Computed values

trigonal TiMoC (P31m, trigonal); HSE06; density of states N(E) averaged over approximately EF ± 0.2 eV: 0.419 states/eV per atom
monoclinic FeCo3Pt2 (P2/m, monoclinic); TASK; total magnetic moment per atom: 1.63 Bohr magnetons per atom
chalcopyrite MgSiP2 (I-42d); PBEsol; formation energy per atom: -0.42 eV/atom
tetragonal NbAg2Cu (P4/mmm, tetragonal), on the lattice of NbRu2Cu; PBEsol+SOC; maximum local spin moment: 0.001 μ_B
monoclinic GaAl3PSb3 (Cm, monoclinic); PET-OMat-S (machine-learned potential); bulk modulus B0: 53 GPa
Bi3S3O2 (I4/mmm), +3% uniaxial strain along [100]; HISS; computed band gap: 0.73 eV
CaNi4O8 (R-3m); PET-OMat-S (machine-learned potential) (remark: without LO-TO splitting); highest-frequency Γ mode without LO–TO splitting: 618 cm^-1
α-bismuth; r2SCAN; average volume per atom: 36.7 Å³/atom [experiment: volume 35.39 Å³/atom (diffraction)]
ZnCd2Al3Bi3Se3 (Cm); SevenNet-0 (machine-learned potential); formation energy per atom: -0.30 eV/atom
tetragonal Mg4ZnGa (P4/mmm, tetragonal); PBEsol; average volume per atom: 19.5 Å³/atom
monoclinic CsKScBiSe4 (P2/m, monoclinic); PBEsol; static relative permittivity: 20.2
rhombohedral CdCN2 (cadmium cyanamide) (R-3m, rhombohedral); PBEsol; isotropic average of the lattice thermal conductivity tensor at 300 K: 6.315 W/mK; c-axis phonon thermal conductivity κph at T = 300 K: 7.771 W/mK; κl,avg (300 K, no isotope scattering): 6.365 W/mK
orthorhombic TiAu5 (Cmmm, orthorhombic), at 10 GPa; PBEsol+DMFT; maximum long-time d-shell magnetic moment in the paramagnetic phase: 0.619 μ_B; largest instantaneous d-electron local moment: 1.718 μ_B; quasiparticle mass renormalisation: 1.429
tetragonal HfZr3P2 (I4mm, tetragonal); r2SCAN; crystal density: 7.784 g cm⁻³; average nearest-neighbor distance ⟨dNN⟩: 2.696 Å; a: 3.855 Å; unit-cell parameter c: 14.76 Å; mean first-shell distance at the Zr site: 2.768 Å
TiNb3C4 (Pm-3m); r2SCAN (remark: without LO-TO splitting); highest-frequency Γ mode without LO–TO splitting: 604 cm^-1
orthorhombic In2AlBP4 (Amm2, orthorhombic); TPSSh; average volume per atom: 20.5 Å³/atom
LiHgSBr (P3m1); v2-sregTM; computed minimum direct band gap: 0.656 eV
monoclinic VP2 (vanadium diphosphide) (C2/m, monoclinic); r2SCAN; formation energy per atom: -0.66 eV/atom
tetragonal Ca2Zn3La (P4/mmm, tetragonal); SevenNet-0 (machine-learned potential); formation energy per atom: -0.29 eV/atom
monoclinic Sb4Se4ICl3 (Cm, monoclinic); r²SCAN+D3(BJ); average volume per atom: 29.8 Å³/atom
rhombohedral Hf2Mn3Fe (R-3m, rhombohedral); SevenNet-l3i5 (machine-learned potential); GH: 32.23 GPa; Hill Young's modulus EH: 90.38 GPa; elastic stiffness coefficient c11: 188.1 GPa; elastic stiffness coefficient c12: 113.3 GPa; elastic stiffness coefficient c13: 143.5 GPa; elastic stiffness coefficient c33: 242.2 GPa
cubic Sr2HfAlO6 (Fm-3m, cubic); OFR2; formation energy per atom: -3.11 eV/atom
tetragonal Be2Cd2STe3 (P-4m2, tetragonal); PBEsol; average volume per atom: 25.3 Å³/atom
Ti5NbRh2 (P-4m2); PBEsol; average volume per atom: 15.5 Å³/atom